PBEsol gives Hf1 N3 Nb1 Ta1 (I4mm, No. 107) an electronic DOS in a window of about ±0.2 eV centered on the Fermi energy of 0.354 states/eV per atom, a direction-averaged ω$_p$ of 8.754 eV, an ω$_p$ (basal plane) of 10.02 eV, a c-axis Drude plasma frequency of 5.396 eV, a direction-averaged resistivity scaling figure of merit (ρ$_{0λ}$) of 6.150 10⁻¹⁶ Ω m² and a basal-plane ρλ of 4.820 10⁻¹⁶ Ω m².

In the lab, ZnTe (F-43m) shows a volume of 28.22 Å³/atom (diffraction). PBE predicts that rock-salt ZnTe has a volume per atom of 24 A^3/atom.

rev-vdW-DF2 predicts that CdSn3S4 (P4mm) (at 4 GPa) has an electronic DOS in a window of about ±0.2 eV centered on the Fermi energy of 0.231 states/eV per atom.

revTPSS predicts that Ag1 Cu7 O4 (C2/m, No. 12) (remark: doubtful: it includes the strain energy of another functional's geometry) has an E$_{form}$ of -0.2 eV per atom.

rVV10 predicts that PbSnH4 (P4/nmm) (remark: without LO-TO splitting) has an ω$_{max}$(Γ) of 1347 cm⁻¹.

PBE predicts that C1 Cr1 N2 Zr2 (P3m1, No. 156) (pressurized to 6 GPa) has a magnetic moment per atom of 0.3 Bohr magnetons per atom.

PBE predicts that Nb1 W2 (I4/mmm, No. 139) has a bulk modulus of 256 GPa.

LDA predicts that Cu1 Ga1 I4 (I$\bar{4}$, No. 82) (remark: doubtful) has a conduction-band effective mass of 0.80 m0.

PBE0 gives Al2 Br1 P1 (P$\bar{6}$m2, No. 187) (pressurized to 4 GPa) a computed band gap of 0.0 eV.

PBE+U gives Ba1 K1 Ni1 O3 (Cmce, No. 64) a maximum spin magnetic moment on a single atom of 1.970 μB.

MACE-MPA-0 (machine-learned potential) predicts that a nanosheet of Mo1 S6 Ti1 Zr1 has an E$_{form}$ of -1.1 eV per atom.

EAM (force field) gives Co2 Fe1 Pt1 (C2/m, No. 12) a lowest zone-center optical phonon frequency (negative if imaginary) of 47.44 cm⁻¹.

When BaTiO3 (P4mm) is measured, the band gap is 3.2 eV (tetragonal). GW (G0W0 from LDA) gives tetragonal BaTiO$_3$ (P4mm, No. 99) a computed band gap of 3.4 eV.

PET-OMat-S (machine-learned potential) predicts that Ag2 Al9 Cu1 (P4/mmm, No. 123) has a Hill shear modulus of 7.03 GPa, an E$_{Hill}$ of 20.48 GPa, a C11 of 100.0 GPa, a C12 of 64.68 GPa, a C13 of 67.15 GPa and a C33 of 104.1 GPa.

LDA predicts that Ge2STe (Cm) has an a of 7.057 Å, a unit-cell edge length b of 3.957 Å, a unit cell dimension c of 6.757 Å, a mass per unit volume of 5.687 g/cm³, a mean distance to the closest neighbouring atom of 2.581 Å and a β (conventional cell) of 109.3 deg.

MACE-MPA-0 (machine-learned potential) gives Mo1 Te2 V1 (P$\bar{3}$m1, No. 164) a volume per atom of 22 A^3/atom.

PET-OMat-S+D3(BJ) (machine-learned potential) gives Cd1 Pb1 S1 Se1 (R3m, No. 160) a volume per atom of 32 A^3/atom.

HSE06@PBE predicts that In2 O6 Pb1 Zr1 (R32, No. 155) (pressurized to 4.5 GPa) has a computed band gap of 3.3 eV.

LDA gives Re1 S2 Te2 W1 (P$\bar{6}$m2, No. 187) an electronic DOS in a window of about ±0.2 eV centered on the Fermi energy of 0.338 states/eV per atom.

MACE-MPA-0 (machine-learned potential) predicts that Ag1 Al1 Ni2 (P3m1, No. 156) ((10$\bar{1}$0) biaxial strain, ε = -2.4%) has a volume per atom of 13 A^3/atom.

PBEsol gives Al1 Ga1 Ti2 (Cmmm, No. 65) ((100) biaxial strain, ε = -1.5%) an a of 5.634 Å, a unit-cell edge length b of 7.836 Å, a unit cell dimension c of 2.757 Å, a mass per unit volume of 5.251 g/cm³, a mean distance to the closest neighbouring atom of 2.757 Å and a shortest Ga nearest-neighbour distance of 2.757 Å.

BLYP gives BaSrRu2O6 (P4/mmm) an electronic DOS in a window of about ±0.2 eV centered on the Fermi energy of 0.408 states/eV per atom, a DOS spin polarization near E$_F$ of -13.04 % and a maximum spin magnetic moment on a single atom of 1.043 μB.

As measured, Hf1 Pt1 Si1 (Pnma) has a volume of 15.91 Å³/atom (diffraction). PBE predicts that Hf1 Pt1 Si1 (Pnma, No. 62) has a volume per atom of 16 A^3/atom.

GW (G0W0 from PBE) predicts that Al1 B1 Ga1 N3 (P3m1, No. 156) has a computed smallest valence-to-conduction band gap at the same k-point of 4.580 eV.

MACE-MPA-0 (machine-learned potential) gives O6 Pb1 Sr1 Zr2 (I$\bar{4}$2m, No. 121) ((001) biaxial strain, ε = +1.5%) (remark: without LO-TO splitting) an ω$_{max}$(Γ) of 752 cm⁻¹.

PBE+U gives MgGdSn (Pnma) a magnetic moment per atom of 2.6 Bohr magnetons per atom.

EAM (force field) predicts that Al3 Ni1 (R$\bar{3}$m, No. 166) (under uniaxial strain of +1.5% in the [0001] direction) has a volume per atom of 14 A^3/atom.

PBE predicts that Br1 K1 O3 (R3m, No. 160) (-3% biaxial (0001) strain at constant perpendicular cell length) has a hole eff. mass (directional harmonic avg.) of 1.351 m0, an E(ε) − E(0) of 6.670 meV per atom and a mean in-plane stress σ$_∥$ (positive = tensile) of -1.760 GPa.

PET-MAD-S 1.6+D3(BJ) (machine-learned potential) gives Cs2 Hg1 Te2 (Pbam, No. 55) an E$_{form}$ of -0.9 eV per atom.

PET-OMat-S (machine-learned potential) predicts that tetrataenite (NiFe) has a bulk modulus of 172 GPa.

r2SCAN gives Se1 Te1 Ti1 (P$\bar{6}$m2, No. 187) an electronic DOS in a window of about ±0.2 eV centered on the Fermi energy of 0.369 states/eV per atom.

MACE-MPA-0+D3(BJ) (machine-learned potential) gives Ge3 N8 Si3 (Pm, No. 6) (+1.5% [100]/[010] shear strain) an E(ε) − E(0) of 0.589 meV per atom and a shear stress of 1.104 GPa.